First-principles data

anti-CdI2-type Ag2F by r²SCAN => V/N 15 Å³ per atom; vs expt.: volume = 14.56 Å³/atom (diffraction)
cubic CeO2, -2% isotropic strain within the (001) plane by PBEsol => V/N 13 Å³ per atom; vs expt.: unstrained CeO2 (Fm-3m): volume = 13.20 Å³/atom (diffraction)
alpha-Sn, -0.5% isotropic strain within the (001) plane by PBE => V/N 37 Å³ per atom; vs expt.: unstrained Sn (Fd-3m): volume = 34.19 Å³/atom (diffraction)
Pb3STe2 [P-3m1, #164] by PET-OMAD-S (machine-learned potential) => V/N 31 Å³ per atom
TiSi2C3 [I-4m2, #119] by PBEsol => V/N 11 Å³ per atom
ordered ZnS0.5Te0.5 [P3m1, #156], at a pressure of 0.5 GPa by LDA => V/N 22 Å³ per atom
ordered Na0.25Li1.75Se [P-43m, #215] by r²SCAN => V/N 19 Å³ per atom
Ag by LDA => V/N 16 Å³ per atom; vs expt.: volume = 16.87 Å³/atom (diffraction)
gamma-TiAl, +1% uniaxial deformation along [110] by RPBE => V/N 17 Å³ per atom
WGeC2 [P3m1, #156] by PET-OMAD-S (machine-learned potential) => V/N 12 Å³ per atom
L12 ZrIr3 [Pm-3m] by r2SCAN+rVV10 => V/N 15 Å³ per atom; vs expt.: volume = 15.33 Å³/atom (diffraction)
calcium ruthenium arsenide (CaRu2As2) [I4/mmm, #139] by PET-OMAD-S (machine-learned potential) => V/N 18 Å³ per atom
K2S [Fm-3m] by PBEsol+D3(BJ) => V/N 31 Å³ per atom; vs expt.: volume = 33.65 Å³/atom (diffraction)
indium phosphide (InP), -2.25% uniaxial deformation along [001] by PBEsol => V/N 25 Å³ per atom; vs expt.: unstrained InP (F-43m): volume = 25.41 Å³/atom (diffraction)
SrZn5 [P6/mmm] by LDA => V/N 17 Å³ per atom; vs expt.: SrZn5 (Pnma): volume = 19.59 Å³/atom (diffraction)
niobium zirconium carbide (Nb2ZrC) [P6_3/mmc, #194] by PBE => V/N 16 Å³ per atom
ordered GaSb0.75As0.25 [P-43m, #215] by LDA => V/N 26 Å³ per atom
tetragonal PbTiO3 [P4mm, #99], at a pressure of 20 GPa by PET-OMAD-S (machine-learned potential) => V/N 11 Å³ per atom; vs expt.: PbTiO3 (P4mm) at ambient pressure: volume = 12.67 Å³/atom (158 K, diffraction)
Pd by MEAM (force field) => V/N 15 Å³ per atom; vs expt.: volume = 14.75 Å³/atom (diffraction)
rocksalt HfN [Fm-3m, #225], +1.2% isotropic strain within the (110) plane by r²SCAN => V/N 12 Å³ per atom; vs expt.: unstrained HfN (Fm-3m): volume = 11.53 Å³/atom (diffraction)
MoSiC2 [P-4m2, #115] by MACE-MPA-0 (machine-learned potential) => V/N 12 Å³ per atom
zincblende AlN by PBEsol => V/N 11 Å³ per atom; vs expt.: AlN (P63mc): volume = 10.43 Å³/atom (diffraction)
calcium oxide (CaO) by r²SCAN => V/N 14 Å³ per atom; vs expt.: volume = 13.95 Å³/atom (298 K, diffraction)
Nb, at a pressure of 5 GPa by EAM (force field) => V/N 18 Å³ per atom; vs expt.: Nb (Im-3m) at ambient pressure: volume = 18.07 Å³/atom (diffraction)